Computed values

MACE-MPA-0 (machine-learned potential) run on cubic zinc selenide, biaxially strained by +2% in the (001) plane finished: elastic strain energy = 3.875 meV atom⁻¹, mean biaxial stress (tension positive) = 1.273 GPa
DFT-PBEsol run on hcp rhenium, biaxially strained by -1.2% in the (0001) plane finished: minimum optical phonon frequency ω_min at the Γ point (imaginary modes negative) = 96.01 1/cm, ρ_ph(300 K) in the ab plane = 12.18 μΩ cm, c-axis resistivity due to electron-phonon scattering at 300 K = 8.587 μΩ cm, electron-phonon coupling constant λ = 0.642, electronic mean free path ℓ at 300 K = 6.263 nm; vs measured: unstrained Re (P63/mmc): resistivity = 17.5 μΩ cm (single crystal, in the basal plane, 275 K), electron–phonon coupling constant = 0.46 (by McMillan's formula); unstrained Re (hcp, P63/mmc): resistivity = 17.63 μΩ cm (single crystal, along c, 300 K)
HSE06@PBE run on wurtzite CdTe (space group P63mc), at 3 GPa finished: computed minimum direct energy gap = 1.600 eV; vs measured: CdTe (P63mc): band gap = 1.47 eV (film, UV-Vis absorption)
DFT-PBEsol run on Al2NiRu (space group P4/mmm, #123) (remark: without LO-TO splitting) finished: top zone-centre optical mode = 387 1/cm
SevenNet-0 (machine-learned potential) run on Al2NbTi (space group I-4m2, #119) (remark: without LO-TO splitting) finished: top zone-centre optical mode = 316 1/cm
PBE+D3(BJ) run on AlIn2PSb2 (space group I-4m2, #119) finished: computed minimum direct energy gap = 0.268 eV
DFT-PBEsol run on MoNb (space group Pm-3m, #221) finished: D_calc = 9.630 g/cm³, average nearest-neighbor distance = 2.766 angstrom, mean bond length at the Mo site for 8-fold coordination = 2.766 angstrom, mean bond length at the Nb site for 8-fold coordination = 2.766 angstrom
DFT-PBEsol run on Ga2InAs2Sb (space group I-4m2) (remark: without LO-TO splitting) finished: top zone-centre optical mode = 238 1/cm